Computed values

monoclinic indium disilicate (In2Si2O7) (No. 14)
functional: HSE
theoretical bandgap energy: 4.67 eV

NiCu2 (C2/m)
functional: HSE
theoretical bandgap energy: 0.00 eV

monoclinic Al4 As3 B1 N1 P1 (No. 8)
functional: HSE
theoretical bandgap energy: 0.49 eV

B2 ruthenium aluminide, -3.6% uniaxial strain along [001]
functional: HSE
theoretical bandgap energy: 0.00 eV
expt.: unstrained RuAl (Pm-3m): band gap 0 eV (metallic, no gap)

triclinic Cd1 Pb5 S2 Se4 (No. 1)
functional: GGA-PBEsol
theoretical bandgap energy: 0.37 eV

Na4Cd2S2TeSe (Cm)
functional: DD-PBE0
theoretical bandgap energy: 2.32 eV

TaW2B6 (R-3m), -1% uniaxial strain along [11-20]
functional: r²SCAN+SOC
theoretical bandgap energy: 0.00 eV

tetragonal Pt1 Ru1 W1 (No. 129)
functional: r²SCAN
theoretical bandgap energy: 0.00 eV

InGaPSb (P2221)
functional: revPBE0
theoretical bandgap energy: 1.07 eV

antiperovskite Sr3SnO, +1.6% uniaxial strain along [001]
functional: AM05
theoretical bandgap energy: 0.00 eV

orthorhombic Ir1 Ru2 W1 (No. 63)
functional: GGA-PBEsol
theoretical bandgap energy: 0.00 eV

Ca4Al3CoO10 (C2)
functional: HSE
theoretical bandgap energy: 2.52 eV

Zr2V2SnGe (Imma)
functional: HSE12s
theoretical bandgap energy: 0.00 eV

hexagonal Ge1 La1 Zn1 (No. 187)
functional: HSE
theoretical bandgap energy: 0.00 eV

monoclinic Pd2 Sc2 Zn1 (No. 12)
functional: HISS
theoretical bandgap energy: 0.00 eV

rhombohedral Be1 Hg1 Mg2 Se4 (No. 160), on the lattice of BeHgMg2S4
functional: sX-LDA
theoretical bandgap energy: 1.88 eV

trigonal Pt1 S4 Sn1 (No. 156), 2 + 2 superlattice
functional: HSE06+D3(BJ)
theoretical bandgap energy: 1.36 eV

tetragonal Cu6 Pd1 Rh1 (No. 123)
functional: HSE
theoretical bandgap energy: 0.00 eV

BeTe (F-43m), +4.5% shear strain between [110] and [001]
functional: r²SCAN+D3(BJ)-ATM
theoretical bandgap energy: 2.13 eV
expt.: unstrained BeTe (zinc blende, F-43m): band gap 2.8 eV (300 K, indirect, optical reflection)

CrB-type scandium monosilicide (No. 63)
functional: AM05
theoretical bandgap energy: 0.00 eV
expt.: band gap 0 eV (metallic, no gap)

rhombohedral lanthanum scandate (LaScO3) (No. 161)
functional: LDA
theoretical bandgap energy: 4.01 eV
expt.: LaScO3 (Pnma): band gap 6.0 eV (onset of optical conductivity)

Mg2Zn3Al (R-3m), +0.8% biaxial strain in the (0001) plane
functional: HSE
theoretical bandgap energy: 0.00 eV

trigonal ordered Ge0.25Si0.75 (No. 156), at 2 GPa
functional: GFN1-xTB (tight binding)
theoretical bandgap energy: 0.36 eV

tetragonal Cd1 Sn4 Te5 (No. 87)
functional: HISS
theoretical bandgap energy: 0.00 eV